Calculated properties

formula	symmetry	system	theory	remark	bulk modulus B [GPa]	lab value
CrB-type ZrSi	-	-	GGA-PBEsol	-	152	-
SnGe₃Si₂N₈	Pm	-	MACE-MPA-0 (machine-learned potential)	-	163	-
α-PbO2-type SnO₂	Pbcn	-	r2SCAN meta-GGA	-	200	bulk modulus = 199 GPa (powder, X-ray diffraction in a diamond anvil cell)
Li₂InPb	Fm-3m	-	DFT-LDA	-	42	-
Sr₃Mg₃N₄	P2/m	-	GGA-PBE	-	67	-
Cs₂Cu₂Br₅I	Fmm2	-	PET-OMat-S (machine-learned potential)	-	11	-
MnFePtNi5	Immm	-	MACE-MPA-0 (machine-learned potential)	-	202	-
AlNO₄	P2₁	-	GGA-PBEsol	-	48	-
ordered Hf₀.₅Zr₀.₅N	P4/mmm	-	PET-OMAD-S (machine-learned potential)	-	255	-
Hf2GeO6	P-3m1	-	MACE-MPA-0 (machine-learned potential)	-	232	-
alpha-Sn	Fd-3m	-	GGA-PBEsol	-	42	bulk modulus = 42.6 GPa (α (diamond cubic))
Hf₃Ge	Pm-3n	on the lattice of Nb3Ge	r2SCAN meta-GGA	-	208	-
PrMnO₂S	P4/mmm	-	PET-OMat-S (machine-learned potential)	-	120	-
rock-salt LaP	Fm-3m	-	GGA-PBE	-	71	bulk modulus = 67 GPa
La4Zr3O12	R-3	-	MACE-MPA-0 (machine-learned potential)	-	136	-
BaSnTi₂O₆	Amm2	-	WC	-	94	-
Hf₂Rh	I4/mcm	-	PET-MAD-S 1.6 (machine-learned potential)	-	130	-
NbRuCo	Imma	-	GGA-PBEsol	-	270	-
Co₄HfZrSi₄	C2/m	-	MACE-MPA-0 (machine-learned potential)	-	189	-
Rb2AgInBr6	Fm-3m	on the lattice of Cs2AgInBr6	GGA-PBEsol	-	26	-
LiCaHGeO₄	P2₁	-	MACE-MPA-0+D3(BJ) (machine-learned potential)	-	82	-
cubic WC	-	-	GGA-PBE	-	371	WC (P-6m2): bulk modulus = 384 GPa (multi-anvil XRD equation of state)
ordered W₀.₅Mo₀.₅Te₂	P-6m2	-	rev-vdW-DF2	-	40	-
FeTeO4	Cmmm	-	GGA-PBEsol	not the ground state	169	-